Simulation summary

pyrite-type magnesium difluoride by GLLB-SC → theoretical E_g 12.29 eV [experimental value: MgF2 (P42/mnm): band gap = 12.2 eV]
Pt3Sn (#221), at the lattice parameters of Ti3Sn by PBE → density of states within about 0.2 eV of the Fermi energy 0.308 states/eV per atom, Fermi-surface average of v_F 2.769 10⁵ m/s, Hill shear modulus 38.52 GPa, E_VRH 105.0 GPa, elastic stiffness coefficient c11 172.7 GPa, elastic stiffness coefficient c12 105.1 GPa
CoFe2Pt (#47) by PET-OMat-S (machine-learned potential) (remark: without LO-TO splitting) → highest Γ-point phonon frequency 231 1/cm
Ba2Cr3O9Sr (#1) by r²SCAN → magnetization M 0.40 μB per atom
ordered GaSe0.5S0.5, 2D sheet by PBE (remark: doubtful) → ionization energy 5.91 eV
Al3As2P (#156), biaxially strained by -1.2% in the (0001) plane by PBE+D3(BJ) → strain energy per atom 3.473 meV/atom, average in-plane normal stress (+ tensile, − compressive) -2.129 GPa
Ge2NiPd (#11), biaxially strained by +1.5% in the (010) plane by PBEsol → average volume per atom 14.6 Å^3/atom
Co2Mn3Ni (#123), biaxially strained by +1.6% in the (001) plane by PBE → magnetization M 2.15 μB per atom
HfMo3N4 (#65) by r²SCAN → density of states within about 0.2 eV of the Fermi energy 0.669 states/eV per atom
LaNaO12Sr2Ti4 (#111) by HSE03 → theoretical smallest direct gap 3.046 eV
α-cristobalite silicon(IV) oxide (#92), +1% [001] uniaxial strain by PBEsol → strain energy per atom -0.023 meV/atom, σ (uniaxial, tension positive) 0.422 GPa
InPd (#221) by LAK (remark: without LO-TO splitting) → highest Γ-point phonon frequency 112 1/cm
CsKBr2 (P-3m1), +0.75% biaxial strain in the (0001) plane by r²SCAN → theoretical E_g 4.87 eV
ordered InP0.2Sb0.8 (#160) by TPSS (remark: doubtful) → density of states within about 0.2 eV of the Fermi energy 0.042 states/eV per atom
AuInAsCl (R3m) by MACE-MPA-0 (machine-learned potential) (remark: without LO-TO splitting) → highest Γ-point phonon frequency 227 1/cm
ZrTiO4 (P2/c), -1.2% biaxial strain in the (001) plane by PBEsol → length of lattice vector a 5.411 Å, b 5.428 Å, lattice parameter c 5.830 Å, mass density 4.426 g/cm³, average nearest-neighbor distance ⟨d_NN⟩ 1.932 Å, min. Zr–1NN distance 2.035 Å [experimental value: unstrained ZrTiO4 (orthorhombic, Pbcn): density = 5.06 g/cm³]
ordered Sn0.75Si0.25 (#115), biaxially strained by -4.5% in the (100) plane by LDA → average volume per atom 28.2 Å^3/atom
CrF5In (#63) by PBE+U → magnetization M 0.00 μB per atom
rock-salt gallium mononitride (#225) by LAK → Hill shear modulus 115.2 GPa, E_VRH 286.0 GPa, elastic stiffness coefficient c11 279.6 GPa, elastic stiffness coefficient c12 136.9 GPa, elastic stiffness coefficient c44 158.7 GPa [experimental value: GaN (P63mc): shear modulus = 123 GPa (isotropic average of measured elastic constants), Young's modulus = 308 GPa (single crystal)]
SnSiO4 (Cmmm), -0.5% uniaxial strain along [100] by PBE+D3 → average volume per atom 10.3 Å^3/atom
α-quartz GeO2 (P3221), -1.5% uniaxial strain along [1-100] by PBEsol → average volume per atom 13.5 Å^3/atom [experimental value: unstrained GeO2 (P3221): volume = 13.53 Å³/atom (diffraction)]
InS4Sb (#65) by PET-OMAD-S (machine-learned potential) → average volume per atom 23.5 Å^3/atom
Br6Cd2Mg (#164) by HSE06@PBE → theoretical E_g 3.08 eV
Ag3BSe3 (R-3c) by SevenNet-0 (machine-learned potential) (remark: doubtful: it relaxed to a cell whose proportions differ from the given one's by over 8%) → Hill shear modulus 9.20 GPa, E_VRH 25.53 GPa, elastic stiffness coefficient c11 48.38 GPa, elastic stiffness coefficient c12 31.04 GPa, elastic stiffness coefficient c13 33.90 GPa, elastic stiffness coefficient c33 44.93 GPa